First-principles data

| compound | space group | case | functional | result | measured |
|---|---|---|---|---|---|
| Cu$_2$NiPt intermetallic | P4/mmm, no. 123 | - | DFT-HSE06 | average Fermi velocity 5.640 10⁵ m/s; G$_H$ 52.83 GPa; modulus of elasticity (Hill average) 144.4 GPa; elastic stiffness coefficient c$_{11}$ 221.7 GPa; elastic stiffness coefficient c$_{12}$ 175.2 GPa; elastic stiffness coefficient c$_{13}$ 153.7 GPa | - |
| rock-salt PbSe | Fm$\bar{3}$m, no. 225 | (110)-plane biaxial strain: +0.5% | DFT-HSE06 | computed bandgap 0.7 eV | unstrained PbSe (Fm-3m): band gap 0.27 eV (powder, diffuse reflectance) |
| Y$_2$Hf$_2$Ru$_3$Ir intermetallic | I4mm, no. 107 | - | DFT-PBEsol | incompressibility 168 GPa | - |
| CaLiBi intermetallic | I4/mmm, no. 139 | lattice fixed to that of CaMgBi | PET-OMAD-S (machine-learned potential) | lowest zone-center optical phonon frequency (negative if imaginary) 46.04 cm-1 | - |